Simulation summary

compound, space group, system, method, remark, result, expt.
S2V, P-3m1, "atomically thin sheet, 3L", DFT (LDA), -, density of states within about 0.2 eV of the Fermi energy 0.674 states/eV per atom, -
Mo2Nb2W (10-11) surface, R-3m, d_slab = 11.3 Å, DFT (LDA), -, density of states within about 0.2 eV of the Fermi energy 0.770 states/eV per atom, -
Al, -, "(311)-oriented film, approximately 11 Å thick, with Ti on the outermost Al sites", DFT-PBE, doubtful, density of states within about 0.2 eV of the Fermi energy 0.890 states/eV per atom, -
Zr2PdZn, -, "(110) film, about 10 Å thick, with Pt for the outermost Pd", DFT-PBE, -, density of states within about 0.2 eV of the Fermi energy 1.198 states/eV per atom, -
PdAg3, Pnnm, "(100) surface, 10.0 Å film", optB86b-vdW, -, density of states within about 0.2 eV of the Fermi energy 0.348 states/eV per atom, -
MoW2 (010) surface, Fmmm, d_slab = 4.5 Å, DFT-PBEsol, -, density of states within about 0.2 eV of the Fermi energy 0.973 states/eV per atom, -
CoGeNiSi (110) surface, Pmm2, d_slab = 8.9 Å, DFT (r2SCAN), -, density of states within about 0.2 eV of the Fermi energy 0.566 states/eV per atom, -
Ge2NiPd, Pmn21, -, DFT (LDA), -, density of states within about 0.2 eV of the Fermi energy 0.326 states/eV per atom, -
CdHf4Pt, C2/m, -, DFT (r2SCAN), -, density of states within about 0.2 eV of the Fermi energy 0.547 states/eV per atom, -
BFe, Pnma, -, DFT-PBEsol, -, density of states within about 0.2 eV of the Fermi energy 0.792 states/eV per atom; spin polarization ratio near the Fermi energy -76.74 %; maximum local spin moment 1.164 Bohr magnetons, "ordered moment 1.1 μB (for Fe, 4 K, magnetisation)"
AgCoCu, I4mm, -, PW91, -, density of states within about 0.2 eV of the Fermi energy 0.936 states/eV per atom; avg. Fermi velocity v_F 3.106 10⁵ m/s; spin polarization ratio near the Fermi energy -71.25 %; maximum local spin moment 1.631 Bohr magnetons, -
CV2 (10-10) surface, P-3m1, d_slab = 12.4 Å, DFT-PBEsol, -, density of states within about 0.2 eV of the Fermi energy 0.791 states/eV per atom, -
VMnN, I41md, -, DFT (LDA), doubtful, density of states within about 0.2 eV of the Fermi energy 0.730 states/eV per atom; spin polarization ratio near the Fermi energy -12.47 %, -
CHfN2Ti2 (010) surface, Imm2, d_slab = 4.3 Å, DFT-PBEsol, doubtful, density of states within about 0.2 eV of the Fermi energy 0.460 states/eV per atom, -
Se4SnTi, C2/m, "atomically thin sheet, 1 ML", PBE+D3(BJ), -, density of states within about 0.2 eV of the Fermi energy 0.206 states/eV per atom, -
Hf3S2Se2Te2, C2/m, "atomically thin sheet, 2L", vdW-DF2, -, density of states within about 0.2 eV of the Fermi energy 0.172 states/eV per atom, -